First-principles data

orthorhombic AlAsO4 (aluminium arsenate) (Cmmm, #65) by PBEsol -> bulk modulus K 223 GPa [lab value: AlAsO4 (low-quartz type, P3121): bulk modulus 36 GPa (single crystal, single-crystal X-ray diffraction in diamond-anvil cell)]